compound  symmetry  case  method  remark  mean atomic volume [Å^3/atom]  experiment
rhombohedral Hf3In2  R-3m, no. 166  0.5 GPa  SevenNet-0 (machine-learned potential)  -  21.9  -
trigonal Ga4Al2As3P3  P3m1, no. 156  -  r²SCAN+D3(BJ)  -  21.4  -
orthorhombic CH3SiNO  Pnma, no. 62  2 GPa  r²SCAN+D4  -  10.7  -
cubic Sc3Sn  Pm-3m, no. 221  -  vdW-DF2  -  23.8  -
tetragonal PbCdF4  P4/mmm, no. 123  -  mBEEF  -  15.5  -
orthorhombic Pb3O4  Pbam, no. 55  uniaxial strain ε = +0.5% along [100]  r²SCAN+rVV10  -  16.5  unstrained Pb3O4 (P42/mbc): volume = 18.20 Å³/atom (293 K, diffraction)
CoSc2O  R-3m  -1% uniaxial strain along [0001]  SOGGA  -  13.1  -
hexagonal Ru2Si  P63/mmc, no. 194  -  PET-OMat-S (machine-learned potential)  -  13.4  -
rhombohedral Nb6Zn7  R-3m, no. 166  -  GGA-PBEsol  -  15.1  -
InBiS2  C2/m  -  r²SCAN  -  26.0  -
rhombohedral MnGeO3  R32, no. 155  -  r²SCAN+rVV10  not the ground state  10.2  MnGeO3 (Pbca): volume = 12.07 Å³/atom (diffraction)
triclinic C8H12Cl4N4O2V2  P-1, no. 2  1 GPa  rVV10  -  12.0  C8H12Cl4N4O2V2 (P-1) at ambient pressure: volume = 13.76 Å³/atom (120 K, diffraction)
triclinic C6H10N4O  P-1, no. 2  -  rVV10  -  9.9  volume = 10.34 Å³/atom (123 K, diffraction)
Nd2MnReSn2  P-4m2  at 4.5 GPa  MACE-MPA-0 (machine-learned potential)  doubtful: it relaxed to a cell whose proportions differ from the given one's by over 8%  22.6  -
Nb4W2Mo3  P-3m1  -1% biaxial strain in the (0001) plane  PET-OMat-S (machine-learned potential)  -  16.8  -
monoclinic K6Fe2O5  Cm, no. 8  -  GGA-PBEsol  -  19.2  -
orthorhombic ordered LaRhSi0.5Ge0.5N  Imma, no. 74  7.5 GPa  GGA-PBEsol  -  15.8  -
KBrI6  R-3m  -  PET-OMat-S (machine-learned potential)  doubtful: it relaxed to a cell whose proportions differ from the given one's by over 8%  51.6  -
rhombohedral ordered Sn0.1875Ge0.4375Si0.375  R3m, no. 160  -  MACE-MPA-0 (machine-learned potential)  -  24.2  -
monoclinic Mg2CdGeS4  Cm, no. 8  (001) in-plane biaxial strain of +1%  rev-vdW-DF2  -  19.3  -
monoclinic C10H8N2  P21/c, no. 14  1.5 GPa  BEEF-vdW  -  10.2  C10H8N2 (P21/c) at ambient pressure: volume = 10.67 Å³/atom (100 K, diffraction)
SbSeCl  P63mc  -  MACE-MPA-0+D3(BJ) (machine-learned potential)  -  29.3  -
monoclinic SbSe2  C2/m, no. 12  (001) in-plane biaxial strain of +2%  PET-OMAD-S+D3(BJ) (machine-learned potential)  -  24.8  -
tetragonal Fe4CuPd2Ni  P4/mmm, no. 123  -  MACE-MPA-0 (machine-learned potential)  -  12.8  -
M-type LuTaO4  C2/c  -0.5% biaxial strain in the (001) plane  r²SCAN  -  11.8  unstrained LuTaO4 (P2/c): volume = 11.92 Å³/atom (diffraction)
4H-GeC  -  uniaxial strain ε = -1.5% along [0001]  r²SCAN  -  11.8  -
tetragonal BaAg2As2  I4/mmm, no. 139  uniaxial strain ε = +0.8% along [001]  optB88-vdW  -  23.9  unstrained BaAg2As2 (I4/mmm): volume = 23.02 Å³/atom (295 K, diffraction)
trigonal Zr3NbIn2C2  P3m1, no. 156  -  r²SCAN+rVV10  -  17.5  -
tetragonal FeAuPdMn  I-4m2, no. 119  -  GGA-PBEsol  -  14.1  -
orthorhombic Ti3MoGa2  Cmmm, no. 65  -  GGA-PBEsol  -  15.2  -
B1-MoN  -  -  CHGNet 0.3.0 (machine-learned potential)  -  10.3  MoN (P63mc): volume = 10.01 Å³/atom (diffraction)
MoCoGe  Pnma  at 2 GPa  r²SCAN  -  13.1  -